MgSbSe₂I (C2/m), -1.6% axial strain in the [100] direction
functional: HISS
calculated min. direct gap: 2.158 eV

In4Al2N3Sb3 (P3m1)
functional: DFT-PBEsol
incompressibility: 67 GPa

AgZr₄Hf (P4/mmm)
functional: PET-MAD-S 1.6 (machine-learned potential)
VRH shear modulus G: 32.07 GPa
Young's modulus (Voigt–Reuss–Hill average): 85.17 GPa
single-crystal elastic constant C11: 126.4 GPa
single-crystal elastic constant C12: 49.34 GPa
single-crystal elastic constant C13: 72.47 GPa
single-crystal elastic constant C33: 99.95 GPa

Ag₃Cu₃Mo₂ (Amm2), cell parameters taken from Mo₂Ru₃Ag₃
functional: DFT-PBEsol
λep: 0.428
electron mean free path at 300 K: 2.315 nm

monoclinic Nb₆C₅
functional: DFT (r2SCAN)
remark: without LO-TO splitting
top zone-centre optical mode: 696 cm-1

HfSnO4 (P-421m)
functional: hybrid DFT (HSE06)
calculated bandgap: 4.4 eV

Sn₄Cu₂Pd (R-3m)
functional: DFT (r2SCAN)
average volume per atom: 20 Å3/atom

hexagonal Be₃N₂, -1.2% isotropic strain within the (0001) plane
functional: TM
strain energy per atom: 3.879 meV atom⁻¹
mean in-plane stress σ∥ (positive = tensile): -7.523 GPa

Zn₃HfAg₂ (P4/mmm)
functional: PET-MAD-S 1.6 (machine-learned potential)
remark: doubtful: it relaxed to a cell whose proportions differ from the given one's by over 8%; without LO-TO splitting
top zone-centre optical mode: 183 cm-1

AgLaBa₂F₈ (I4/mmm)
functional: DFT-PBEsol
single-crystal elastic constant C33: 109.7 GPa
single-crystal elastic constant C44: 18.29 GPa
Poisson's ratio (Hill): 0.364
longitudinal sound velocity vl (polycrystalline): 4.098 km/s
S-wave velocity of the polycrystalline material: 1.897 km/s
elastic Debye temperature θD: 244.7 K

In2GaAlSb4 (I-42m)
functional: DFT-PBEsol
single-crystal elastic constant C44: 31.62 GPa
Poisson's ratio (Hill): 0.278
theoretical Vickers hardness (Hv, empirical model): 3.696 GPa
longitudinal sound velocity vl (polycrystalline): 3.862 km/s
S-wave velocity of the polycrystalline material: 2.141 km/s
elastic Debye temperature θD: 224.6 K

Ni2VPO7 (Cm)
functional: HISS
average volume per atom: 11 Å3/atom

Nb₇Ta (P4/mmm)
functional: MACE-MPA-0 (machine-learned potential)
formation energy from the elements: 0.0 eV per atom

ThOHI (R-3m)
functional: HSE06+D3(BJ)
single-crystal elastic constant C13: 14.07 GPa
single-crystal elastic constant C33: 64.71 GPa
single-crystal elastic constant C44: 15.75 GPa
Poisson's ratio (Hill): 0.232

Lu5Co4Cu (P4/mmm)
functional: hybrid DFT (HSE06)
calculated bandgap: 0.0 eV

AuNiIn (F-43m)
functional: BEEF-vdW
softest optical mode frequency at q = 0 (negative if unstable): 96.88 cm-1

Sr2N2F (C2/c)
functional: vdW-DF3-opt2
density of states N(E) averaged over approximately EF ± 0.2 eV: 0.333 states/eV per atom

PdTi₃ (Cmcm)
functional: r2SCAN+SOC
formation energy from the elements: -0.3 eV per atom

BiAuCaSr (F-43m)
functional: WC
remark: doubtful: the gap is so narrow that the bands may be inverted
hole effective mass (harmonic mean over directions): 0.169 m₀

CuTiSiP (P4/nmm)
functional: hybrid DFT (HSE06)
calculated bandgap: 0.0 eV

ZnO (F-43m), -2.4% uniaxial strain along [110]
functional: r2SCAN+rVV10
calculated bandgap: 1.0 eV
observed: unstrained ZnO (zinc blende, F-43m): band gap = 3.27 eV

GaScN₂ (R-3m), -1% axial strain in the [0001] direction
functional: hybrid DFT (HSE06)
calculated bandgap: 2.6 eV

BaHN (I4mm)
functional: DFT-PBEsol
static dielectric constant ε0: 20

Hf₂CN₄ (P-3m1)
functional: DFT-PBEsol
single-crystal elastic constant C13: 118.7 GPa
single-crystal elastic constant C33: 345.2 GPa
single-crystal elastic constant C44: 15.83 GPa
Poisson's ratio (Hill): 0.413
longitudinal sound velocity vl (polycrystalline): 5.192 km/s
S-wave velocity of the polycrystalline material: 1.994 km/s

Pd₂PtSc (P4/mmm), at p = 10 GPa
functional: HSE12
remark: without LO-TO splitting
top zone-centre optical mode: 236 cm-1

PdAu₆ (P4/mmm)
functional: HISS+SOC
average volume per atom: 18 Å3/atom

Mg₂CaSb₂ (P-3m1)
functional: GW (G0W0 from PBE)
calculated bandgap: 1.4 eV

Bi₂Sr₃ (P-3m1)
functional: HSE12s
remark: without LO-TO splitting
top zone-centre optical mode: 121 cm-1

Ca₂KCsAs₂ (P4mm)
functional: DFT-PBEsol
incompressibility: 23 GPa

Sn₄CuIr (P4/mmm)
functional: SCAN
density of states N(E) averaged over approximately EF ± 0.2 eV: 0.332 states/eV per atom

AlInSc₄N₆ (C2/m)
functional: hybrid DFT (HSE06)
calculated bandgap: 2.1 eV

kesterite Cu2ZnSnSe4 (I-4), -2% biaxial strain in the (001) plane
functional: DFT-PBEsol
softest optical mode frequency at q = 0 (negative if unstable): 58.44 cm-1
directionally averaged lattice thermal conductivity κL at 300 K: 7.637 W/(m K)
lattice contribution to the thermal conductivity normal to the c axis at 300 K: 7.544 W/(m K)
c-axis lattice thermal conductivity at 300 K: 7.823 W/(m K)
κl,avg (300 K, no isotope scattering): 7.766 W/(m K)
observed: Cu2ZnSnSe4 (I-4): thermal conductivity = 3.75 W/(m K) (at slightly above 300 K, on a pressed powder); unstrained Cu2ZnSnSe4 (I-4): thermal conductivity = 3.2 W/(m K)